DFT results

Ga<sub>3</sub>InP<sub>4</sub> [R3m, #160], neutral H<sub>i</sub> center, 32-atom supercell / PBE / displacement d<sub>max</sub> of the most displaced host atom: 0.648 Å
Au<sub>4</sub>K<sub>2</sub>LiNaS<sub>4</sub> [Imm2, #44] / PBE (remark: doubtful) / orientationally averaged effective hole mass (harmonic average): 1.052 mₑ
AlIn<sub>2</sub>Sb<sub>3</sub> [P3m1, #156], (11-20)-oriented surface, d<sub>slab</sub> = 6.8 Å / PBE / CBM depth below vacuum: 4.4 eV
Pt2Ga3 [P-3m1] / PBE / DOS within ~0.2 eV of E<sub>F</sub>: 0.228 states/eV per atom
S<sub>2</sub>Se<sub>2</sub>SnZr [P3m1, #156] / r2SCAN+D3(BJ) / lattice parameter along the a axis: 3.735 Å / lattice parameter c: 12.08 Å
AlGaLa<sub>2</sub>O<sub>6</sub> [R-3, #148] / PBE / average electron effective mass: 1.62 mₑ
Cu<sub>4</sub>MgSn [F-43m, #216], neutral V<sub>Cu</sub> center, 24-atom supercell / revTPSS / DOS within ~0.4 eV of E<sub>F</sub>: 0.294 states/eV per atom
HfMo [Cmmm, #65], (010)-oriented surface, d<sub>slab</sub> = 9.8 Å / optB86b-vdW / vacuum work function: 4.3 eV
wurtzite InSb, (11-20)-oriented surface, d<sub>slab</sub> = 9.4 Å / LDA / CBM depth below vacuum: 4.0 eV [experiment: InSb (zincblende, F-43m): electron affinity = 4.59 eV (298 K)]
cassiterite (O<sub>2</sub>Sn), (110)-oriented surface, d<sub>slab</sub> = 6.8 Å / PBEsol / CBM depth below vacuum: 6.6 eV [experiment: O2Sn (P42/mnm): electron affinity = 4.5 eV]
GaInSSe [R3m, #160] / PET-OMat-S+D3(BJ) (machine-learned potential) / atomic volume: 25 A^3/atom
Ge2SSe [P21/m], sheet, 3 layers / HSE06@PBE / calculated minimum direct energy gap: 1.756 eV [experiment: bulk Ge2SSe (alloy, Pnma): smallest direct gap = 1.38 eV (polarised absorption and photoreflectance)]
I<sub>2</sub>La<sub>2</sub>Te [R-3m, #166], free-standing 2D crystal, layer count 2 / PBE+D3(BJ) / DOS within ~0.2 eV of E<sub>F</sub>: 0.496 states/eV per atom
Sb<sub>2</sub>Te<sub>3</sub>, free-standing 2D crystal / LDA / CBM depth below vacuum: 4.3 eV
Cd<sub>2</sub>MgS<sub>2</sub>Se [P3m1, #156], (11-20)-oriented surface, d<sub>slab</sub> = 8.4 Å / PBEsol+D3 / CBM depth below vacuum: 4.0 eV
C<sub>2</sub>MoSi [P3m1, #156] / PBEsol / DOS within ~0.2 eV of E<sub>F</sub>: 0.305 states/eV per atom / Fermi velocity averaged over the Fermi surface: 3.589 10⁵ m/s